{"formula": "Al1 B1 N2", "sg": "P3m1", "case": "sheared by +4.5% between the [112̄0] and [11̄00] axes", "xc": "SCAN+rVV10", "computed E_g^dir [eV]": 5.462}
{"formula": "Al1 Nb1 O4", "sg": "Cmmm", "xc": "GW (G₀W₀@PBEsol)", "computed E_g^dir [eV]": 3.184}
{"formula": "Al2 Mg2 S2 Se3", "sg": "P3̄m1", "case": "-3% axial strain in the [11̄00] direction", "xc": "LDA", "computed E_g^dir [eV]": 1.298}
{"formula": "MgSn3O4", "sg": "Pmm2", "xc": "optB88-vdW", "computed E_g^dir [eV]": 1.951}
{"formula": "InGa2B2P5", "sg": "R3m", "xc": "SCAN+rVV10", "computed E_g^dir [eV]": 0.463}
{"formula": "ordered Hg₀.₄Zn₀.₆S", "sg": "R3m", "xc": "MS0", "computed E_g^dir [eV]": 0.912}
{"formula": "WZ InP", "case": "under biaxial strain of -1.6% in the (112̄0) plane", "measured": "InP (P63mc): band gap 1.42 eV (nanostructure, 300 K, photoluminescence)", "xc": "DSH", "computed E_g^dir [eV]": 1.530}
{"formula": "tetragonal AgGaS₂", "case": "under biaxial strain of -4.5% in the (001) plane", "measured": "unstrained AgGaS2 (I-42d): band gap 2.75 eV (298 K)", "xc": "r2SCAN", "computed E_g^dir [eV]": 1.565}
{"formula": "Au1 Ca1 Sb1 Sr1", "sg": "F4̄3m", "case": "+1.5% axial strain in the [100] direction", "xc": "evGW0@r2SCAN", "computed E_g^dir [eV]": 0.789}
{"formula": "Rb1 Rh1 Se2", "sg": "R3m", "case": "using the RbRhS₂ cell parameters", "xc": "DD-r2SCANH", "computed E_g^dir [eV]": 1.846}
{"formula": "ordered Sc₀.₇₅Ga₀.₂₅N", "sg": "C2/m", "xc": "HSE06", "computed E_g^dir [eV]": 2.385}
{"formula": "Cu3 S2 Ta1 Te2", "sg": "Cmm2", "case": "pressure: 6 GPa", "xc": "WC", "computed E_g^dir [eV]": 1.376}